Computed values

N3NbSiZr (P3m1) / MACE-MPA-0 (machine-learned potential) / formation energy: -0.88 eV per atom
In2S3 (R-3c), +0.5% biaxial strain in the (10-10) plane / GGA-PBEsol (remark: without LO-TO splitting) / highest zone-center phonon frequency: 331 cm⁻¹ [expt.: unstrained In2S3 (beta, I41/amd): highest zone-centre phonon = 368 cm⁻¹ (300 K, Raman)]
AsP3O4F4 (P1) / r2SCAN+D3(BJ) / computed band gap: 4.27 eV
wurtzite beryllium selenide, biaxial ε∥ = +3%, (11-20) plane / GGA-PBEsol / energy relative to the unstrained cell: 15.03 meV/atom / mean in-plane stress, positive in tension: 5.059 GPa
CsKLiSb (R3m) / PET-OMat-S (machine-learned potential) / volume: 43.3 Å³ per atom
RbLi2YCl6 (R-3) / r²SCAN (remark: doubtful) / mean electron effective mass: 2.29 electron masses
AuC2K (P4_2/mmc) / GGA-PBEsol (remark: without LO-TO splitting) / highest zone-center phonon frequency: 2007 cm⁻¹ [expt.: AuC2K (P4/mmm): highest zone-centre phonon = 1997 cm⁻¹ (powder, Raman)]
cesium hexafluoroplatinate(IV) (Fm-3m) / mBEEF / computed smallest direct gap: 3.312 eV
Cd5Se2Te4Zn (P3m1) / r²SCAN / computed smallest direct gap: 0.753 eV
Ga7P2As2Sb3 (I-4m2) / GGA-PBEsol / shear modulus (Hill average): 37.85 GPa / Young's modulus (Hill average): 94.70 GPa / elastic constant C11: 120.2 GPa / elastic constant C12: 25.22 GPa / elastic constant C13: 45.27 GPa / elastic constant C33: 98.53 GPa
CrGaMn2 (Fm-3m), biaxial ε∥ = +1.2%, (001) plane / LDA (remark: doubtful) / computed band gap: 0.00 eV
Be3HgS3Se (R3m), +2% uniaxial deformation along [11-20] / r²SCAN / mean transverse strain: -0.478 %
MgBe2ZnSe2S2 (P2) / PET-OMat-S (machine-learned potential) / transverse speed of sound in a polycrystal: 3.101 km/s / elastic Debye temperature: 382.9 K
Br3FK2V (Immm), lattice fixed to that of K2VCl3F / GGA-PBEsol / net magnetic moment: 0.43 μB per atom
ScInPbI6 (P312) / r²SCAN / computed smallest direct gap: 2.228 eV
As2CaMn2 (P-3m1), biaxial ε∥ = +1%, (0001) plane / GGA-PBEsol (remark: not the ground state) / lowest optical phonon at the zone centre (negative if imaginary): 99.43 cm⁻¹